DFT results

## Mg₁₄ZrAl (Amm2, no. 38), Ag(Mg) (site 5 of 7), 1 in every 28 substituted
SOGGA results
DOS near EF (about ±0.4 eV): 0.453 states/eV per atom

## La3Zn2Sn2 (Immm)
r²SCAN+SOC results
DOS near EF (about ±0.4 eV): 0.763 states/eV per atom

## UTcC2 (Pnma), N substituting for C (next to 2 Tc and 4 U), 12.5% N
r2SCAN results
DOS near EF (about ±0.4 eV): 1.242 states/eV per atom

## Y₃RhAl₃Sn₂ (P31m, no. 157), neutral Yᵢ, supercell size: 27 atoms
LAK results
remark: doubtful: a label or description may not fit the structure that was computed
DOS near EF (about ±0.4 eV): 0.440 states/eV per atom

## SrMg9Ag2 (P6/mmm), In substituting for Ag, 1 in 12
PBEsol results
DOS near EF (about ±0.4 eV): 0.399 states/eV per atom

## Ti₆CN₂O₃ (P1̄, no. 2), neutral V(N), supercell size: 36 atoms
LDA results
DOS near EF (about ±0.4 eV): 0.495 states/eV per atom

## CaPd2PAs (I4mm), Sn substituting for As, 1 in 9
HSE06 results
DOS near EF (about ±0.4 eV): 0.314 states/eV per atom

## MgSc₃Au₂ (P4/mmm, no. 123), neutral Au(Sc) (14-fold site), supercell size: 54 atoms
PBEsol results
DOS near EF (about ±0.4 eV): 0.852 states/eV per atom

## Ti₃ZnN (Cmcm, no. 63)
HSE06 results
DOS near EF (about ±0.4 eV): 0.460 states/eV per atom

## La2RhSe (R-3m)
HSE06 results
DOS near EF (about ±0.4 eV): 0.471 states/eV per atom

## ZrMo₂B₄ (C2/m, no. 12), W(Mo), 1 in every 10 substituted
r²SCAN+SOC results
DOS near EF (about ±0.4 eV): 0.338 states/eV per atom

## Cr2AlC MAX phase (P63/mmc), Re substituting for Al, 1 in 8
r2SCAN results
remark: doubtful
DOS near EF (about ±0.4 eV): 0.614 states/eV per atom
spin polarisation near the Fermi level: 11.26 %
net spin magnetization integrated over the cell: 6.377 Bohr magnetons
maximum local spin moment: 1.901 Bohr magnetons

## AlB2-type molybdenum diboride, N(B), N doping level: 12.5%
LDA results
DOS near EF (about ±0.4 eV): 0.342 states/eV per atom

## Rh₇Sn (Fm3̄m, no. 225), Ge(Sn), 1 in every 4 substituted
r²SCAN+SOC results
DOS near EF (about ±0.4 eV): 1.034 states/eV per atom

## Sc₃RuCo₂Sn₃ (P6̄2m, no. 189), Bi(Sn), 1 in every 9 substituted
PBEsol results
DOS near EF (about ±0.4 eV): 0.754 states/eV per atom
spin polarisation near the Fermi level: -9.95 %
net spin magnetization integrated over the cell: 0.934 Bohr magnetons
maximum local spin moment: 0.300 Bohr magnetons

## La₂SbSe (P4/mmm, no. 123), neutral V(La) (next to 2 Sb and 4 Se), supercell size: 32 atoms
r2SCAN results
DOS near EF (about ±0.4 eV): 0.363 states/eV per atom

## Ti₂CN (P3m1, no. 156), Mo(Ti) (site 1 of 6), 1 in every 24 substituted
HSE06 results
DOS near EF (about ±0.4 eV): 0.240 states/eV per atom

## Cu₇Si (Fm3̄m, no. 225), neutral V(Cu) (next to 10 Cu and 2 Si), supercell size: 32 atoms
r2SCAN results
DOS near EF (about ±0.4 eV): 0.270 states/eV per atom

## CrNi7 (Fm-3m), Pd substituting for Ni (next to 12 Ni), 1 in 28
r2SCAN results
DOS near EF (about ±0.4 eV): 1.204 states/eV per atom
spin polarisation near the Fermi level: -25.01 %
net spin magnetization integrated over the cell: 28.1 Bohr magnetons
maximum local spin moment: 2.779 Bohr magnetons

## Y₄RuIr₂ (R3̄m, no. 166)
HSE06 results
DOS near EF (about ±0.4 eV): 0.455 states/eV per atom

## Pt₂NiGa (P4/mmm, no. 123), Zn(Pt), 1 in every 16 substituted
PBEsol results
DOS near EF (about ±0.4 eV): 0.763 states/eV per atom

## TiIrGe (P-6m2), Sb substituting for Ge, 1 in 12
HISS results
DOS near EF (about ±0.4 eV): 0.427 states/eV per atom

## Mg₄Au₅Cu (P4/mmm, no. 123), Cd(Mg) (8-fold site), 1 in every 16 substituted
rev-vdW-DF2 results
DOS near EF (about ±0.4 eV): 0.265 states/eV per atom

## SrAg2Zn (R-3m), neutral Zn vacancy, 32-atom cell
PBEsol results
DOS near EF (about ±0.4 eV): 0.429 states/eV per atom

## gamma′-trinickel aluminide (Pm3̄m, no. 221)
PBEsol results
DOS near EF (about ±0.4 eV): 0.963 states/eV per atom
spin polarisation near the Fermi level: -23.79 %
maximum local spin moment: 0.239 Bohr magnetons
experiment: ordered moment 0.075 μB (cubic Cu3Au type (L1_2), for Ni, magnetisation)

## Mo₂Ga₂C (P6₃/mmc, no. 194), Si(Ga), 1 in every 16 substituted
r²SCAN+SOC results
DOS near EF (about ±0.4 eV): 0.382 states/eV per atom

## BaHf₃N₄ (P6₃/mmc, no. 194), C(N) (3-fold site), 1 in every 24 substituted
r²SCAN+SOC results
DOS near EF (about ±0.4 eV): 0.250 states/eV per atom

## ordered W₀.₅Mo₀.₅Al₅ (P312, no. 149), Sn(Al) (site 1 of 5), 1 in every 30 substituted
HSE06 results
DOS near EF (about ±0.4 eV): 0.157 states/eV per atom

## Ni17Si (C2/m), middle pair
PBEsol results
DOS near EF (about ±0.4 eV): 1.528 states/eV per atom
spin polarisation near the Fermi level: -54.78 %
net spin magnetization integrated over the cell: 16.74 Bohr magnetons
maximum local spin moment: 0.643 Bohr magnetons
pair interaction energy (negative = attractive): -0.050 eV

## Pt9CuSn2 (P4/mmm), Zn substituting for Pt (site 4 of 4), 1 in 18
HSEsol results
DOS near EF (about ±0.4 eV): 0.420 states/eV per atom

## Fe5Si3 (P63/mcm), Cu substituting for Si, 1 in 12
HSE06 results
DOS near EF (about ±0.4 eV): 0.237 states/eV per atom
spin polarisation near the Fermi level: -31.61 %
net spin magnetization integrated over the cell: 47.83 Bohr magnetons
maximum local spin moment: 3.137 Bohr magnetons

## Nb7Rh (R-3m), neutral Rh vacancy, 32-atom cell
HSE06 results
DOS near EF (about ±0.4 eV): 0.776 states/eV per atom